Compound & Symmetry & System & Functional & Result & experiment \\
\hline
NO$_2$ & P$\bar{1}$ & P = 8 GPa & rVV10 & lowest zone-centre optic mode frequency (negative when imaginary) 133.5 1/cm & - \\
Au3Ag & Cmmm & - & DFT (PBEsol) & room-temperature resistivity 2.6 micro-ohm cm & - \\
sphalerite ZnSe & - & uniaxial [111] strain of +3% & DFT (PBEsol) & average volume per atom 22.8 Å^3/atom & unstrained ZnSe (F-43m): volume = 22.76 Å³/atom (diffraction) \\
Ni$_2$Ge & P6$_3$/mmc & biaxial ε$_∥$ = +1%, (11$\bar{2}$0) plane & HISS & density of electronic states g(E) within roughly 0.2 eV on either side of the Fermi level 0.359 states/eV per atom; energy difference ΔE with respect to the unstrained lattice 1.535 meV per atom; average of the two in-plane principal stresses (tension taken as positive) 2.217 GPa & - \\
CsRbTe & P4/nmm & - & r²SCAN+D3(BJ) & electron band mass 0.33 m₀ & - \\
MnPtF$_6$ & R$\bar{3}$ & uniaxial [11$\bar{2}$0] strain of +3% & DFT (PBEsol) & average volume per atom 14.2 Å^3/atom & unstrained MnPtF6 (R-3): volume = 13.30 Å³/atom (diffraction) \\
HgGa4P4Te & R3m & -3.6% biaxial strain in the (0001) plane, other dimensions held & DFT (r2SCAN) & density of electronic states g(E) within roughly 0.2 eV on either side of the Fermi level 0.109 states/eV per atom; energy difference ΔE with respect to the unstrained lattice 34.46 meV per atom; average of the two in-plane principal stresses (tension taken as positive) -7.250 GPa & - \\
InGa$_3$PSb$_3$ & Amm2 & - & PET-MAD-S 1.6 (machine-learned potential) & Debye temperature from elastic wave velocities 241.8 K & - \\